DFT results

Crystal	Space group	System	Method	Result	experimental value
beryl (Be3Al2Si6O18)	-	-	revPBE	aggregate shear modulus 71.3 GPa; Young's modulus of a randomly oriented polycrystal 187 GPa; aggregate Poisson's ratio 0.309; C11 277 GPa; C12 115 GPa; C13 107 GPa	shear modulus = 79.2 GPa (beryl, 298 K, isotropic average), Poisson's ratio = 0.306 (beryl, single crystal, 298 K, sample of density 2.724 g/cm3, Hill average from single-crystal elastic constants, ultrasonic pulse), C11 = 297.1 GPa (beryl, single crystal, 298 K, sea green beryl), C12 = 123.8 GPa (beryl, single crystal, 298 K), C13 = 118.5 GPa (hexagonal, single crystal, 298 K)
EuMnO3	Pnma	-	r²SCAN	formation energy from the elements -2.77 eV/atom	-
KBaB5O9	P21/c	-	PBE0	formation energy from the elements -2.66 eV/atom	-
alpha-KNO3	Pnma	-	GGA-PBE	volume per atom 17.0 Å³ per atom	volume = 15.96 Å³/atom (298 K, diffraction)
Ce3Pd3Bi4	I-43d	-	revPBE	volume per atom 26.0 Å³ per atom	-
MnGeAs2	I-42d	on the r2SCAN structure	r²SCAN with its own U and V	Mn spin moment 4.43 μ_B	-
EuWO4	I41/a	-	HSE	formation energy from the elements -2.65 eV/atom	-
A15 Nb3Ir	-	-	SCAN	cell length a 5.131 Å	a = 5.139 Å (A15)
GdPdBi	F-43m	-	r²SCAN	aggregate shear modulus 40.5 GPa; Young's modulus of a randomly oriented polycrystal 105 GPa; aggregate Poisson's ratio 0.293; C44 40.8 GPa; C66 40.8 GPa	Young's modulus = 102 GPa (half-Heusler, polycrystal, spark plasma sintered, PEM)
CdCl2-type cobalt chloride	-	-	HSE	computed lowest direct bandgap 4.31 eV	optical gap = 3.35 eV (single crystal, charge-transfer absorption edge)
Ni2P (dinickel phosphide)	P-62m	-	PBE+D3	cell length a 5.813 Å; cell length c 3.319 Å	a = 5.864, c = 3.385 Å (hP9)
B1 chromium nitride	-	-	B3LYP	volume per atom 9.2 Å³ per atom	volume = 8.92 Å³/atom (diffraction)